At the DFT-PBE level, GaB3P4 in P-43m shows an empirical-model Hv of 16.59 GPa, a longitudinal wave velocity of the polycrystalline aggregate of 9.039 km/s, a polycrystalline transverse sound velocity of 5.692 km/s and a Debye temperature from elastic wave velocities of 777.0 K.
At the DFT-PBEsol level, GaBAl2N2P2 in Pm shows an empirical-model Hv of 11.05 GPa, a longitudinal wave velocity of the polycrystalline aggregate of 8.236 km/s, a polycrystalline transverse sound velocity of 4.555 km/s and a Debye temperature from elastic wave velocities of 639.1 K.
According to DFT-PBE, Al5InP2As3Sb in P1 has an empirical-model Hv of 5.444 GPa, a longitudinal wave velocity of the polycrystalline aggregate of 5.499 km/s, a polycrystalline transverse sound velocity of 3.110 km/s and a Debye temperature from elastic wave velocities of 354.9 K.
According to DFT-PBEsol, AlInGa4P3As3 in P1 has an empirical-model Hv of 6.449 GPa, a longitudinal wave velocity of the polycrystalline aggregate of 5.334 km/s, a polycrystalline transverse sound velocity of 3.048 km/s and a Debye temperature from elastic wave velocities of 358.6 K.
According to DFT-PBEsol, In2GaAl3P3As3 in Cm has an empirical-model Hv of 5.780 GPa, a longitudinal wave velocity of the polycrystalline aggregate of 5.437 km/s, a polycrystalline transverse sound velocity of 3.031 km/s and a Debye temperature from elastic wave velocities of 352.4 K.
At the DFT-PBEsol level, In4P3Sb in P-43m shows an empirical-model Hv of 4.092 GPa, a longitudinal wave velocity of the polycrystalline aggregate of 4.313 km/s, a polycrystalline transverse sound velocity of 2.311 km/s and a Debye temperature from elastic wave velocities of 254.3 K.
At the r2SCAN+D3(BJ) level, ordered Al0.25Ga0.75N in P-43m shows an empirical-model Hv of 17.44 GPa, a longitudinal wave velocity of the polycrystalline aggregate of 8.130 km/s, a polycrystalline transverse sound velocity of 4.593 km/s and a Debye temperature from elastic wave velocities of 682.3 K.
At the PET-OMat-S (machine-learned potential) level, In4Sb3As in P-43m shows an empirical-model Hv of 2.806 GPa, a longitudinal wave velocity of the polycrystalline aggregate of 3.388 km/s, a polycrystalline transverse sound velocity of 1.859 km/s and a Debye temperature from elastic wave velocities of 189.2 K.
According to DFT-PBE, Ga6P5N in P31m has an empirical-model Hv of 8.296 GPa, a longitudinal wave velocity of the polycrystalline aggregate of 6.110 km/s, a polycrystalline transverse sound velocity of 3.587 km/s and a Debye temperature from elastic wave velocities of 443.4 K.
According to DFT-r2SCAN, ordered AlAs0.75P0.25 in P-43m has an empirical-model Hv of 7.080 GPa, a longitudinal wave velocity of the polycrystalline aggregate of 6.481 km/s, a polycrystalline transverse sound velocity of 3.716 km/s and a Debye temperature from elastic wave velocities of 437.1 K.
At the GFN1-xTB (tight binding) level, ordered InAs0.25P0.75 in P-43m shows an empirical-model Hv of 3.432 GPa, a longitudinal wave velocity of the polycrystalline aggregate of 4.401 km/s, a polycrystalline transverse sound velocity of 2.168 km/s and a Debye temperature from elastic wave velocities of 241.8 K.
At the DFT-PBEsol level, In4AsN3 in P-43m shows an empirical-model Hv of 5.479 GPa, a longitudinal wave velocity of the polycrystalline aggregate of 4.812 km/s, a polycrystalline transverse sound velocity of 2.350 km/s and a Debye temperature from elastic wave velocities of 298.8 K.
At the DFT (LDA) level, B4P3N in Cm shows an empirical-model Hv of 25.50 GPa, a longitudinal wave velocity of the polycrystalline aggregate of 11.60 km/s, a polycrystalline transverse sound velocity of 7.323 km/s and a Debye temperature from elastic wave velocities of 1117 K.
According to DFT-PBE, Al3In2GaN6 in P1 has an empirical-model Hv of 13.86 GPa, a longitudinal wave velocity of the polycrystalline aggregate of 7.436 km/s, a polycrystalline transverse sound velocity of 4.204 km/s and a Debye temperature from elastic wave velocities of 601.9 K.
According to GFN1-xTB (tight binding), B4PN3 in P-43m has an empirical-model Hv of 36.34 GPa, a longitudinal wave velocity of the polycrystalline aggregate of 13.70 km/s, a polycrystalline transverse sound velocity of 8.582 km/s and a Debye temperature from elastic wave velocities of 1445 K.
According to DFT-PBEsol, SiGe5C6 in P31m has an empirical-model Hv of 24.00 GPa, a longitudinal wave velocity of the polycrystalline aggregate of 8.552 km/s, a polycrystalline transverse sound velocity of 5.363 km/s and a Debye temperature from elastic wave velocities of 776.7 K.
At the DFT-PBE level, Al2Ga4P3As3 in Cm shows an empirical-model Hv of 6.628 GPa, a longitudinal wave velocity of the polycrystalline aggregate of 5.637 km/s, a polycrystalline transverse sound velocity of 3.291 km/s and a Debye temperature from elastic wave velocities of 386.6 K.
According to DFT-PBE, GaAl5AsP5 in Pmm2 has an empirical-model Hv of 7.031 GPa, a longitudinal wave velocity of the polycrystalline aggregate of 7.071 km/s, a polycrystalline transverse sound velocity of 4.061 km/s and a Debye temperature from elastic wave velocities of 484.5 K.
According to DFT-PBEsol, InAlGaN3 in Cc has an empirical-model Hv of 13.57 GPa, a longitudinal wave velocity of the polycrystalline aggregate of 7.157 km/s, a polycrystalline transverse sound velocity of 3.957 km/s and a Debye temperature from elastic wave velocities of 569.7 K.
In the lab, Sn3N4 (Fd-3m) shows a Vickers hardness of 11 GPa (load 1 N). At the DFT-PBEsol level, Sn3N4 in I-43d shows an empirical-model Hv of 6.054 GPa.
According to DFT-PBEsol, Ga2AlIn3P4As2 in Cm has an empirical-model Hv of 5.588 GPa, a longitudinal wave velocity of the polycrystalline aggregate of 5.091 km/s, a polycrystalline transverse sound velocity of 2.831 km/s and a Debye temperature from elastic wave velocities of 327.6 K.
According to PBE+D3(BJ), ordered AlAs0.25P0.75 in P-43m has an empirical-model Hv of 7.054 GPa, a longitudinal wave velocity of the polycrystalline aggregate of 7.304 km/s, a polycrystalline transverse sound velocity of 4.129 km/s and a Debye temperature from elastic wave velocities of 496.4 K.
According to GFN1-xTB (tight binding), B2PN in Cm has an empirical-model Hv of 30.75 GPa, a longitudinal wave velocity of the polycrystalline aggregate of 12.69 km/s, a polycrystalline transverse sound velocity of 8.009 km/s and a Debye temperature from elastic wave velocities of 1275 K.
According to DFT-PBE, Al2GaB3P6 in Cm has an empirical-model Hv of 11.07 GPa, a longitudinal wave velocity of the polycrystalline aggregate of 8.270 km/s, a polycrystalline transverse sound velocity of 5.005 km/s and a Debye temperature from elastic wave velocities of 651.4 K.
At the GFN1-xTB (tight binding) level, ordered Si0.625Ge0.375 in P-43m shows an empirical-model Hv of 6.215 GPa, a longitudinal wave velocity of the polycrystalline aggregate of 6.412 km/s, a polycrystalline transverse sound velocity of 3.555 km/s and a Debye temperature from elastic wave velocities of 415.6 K.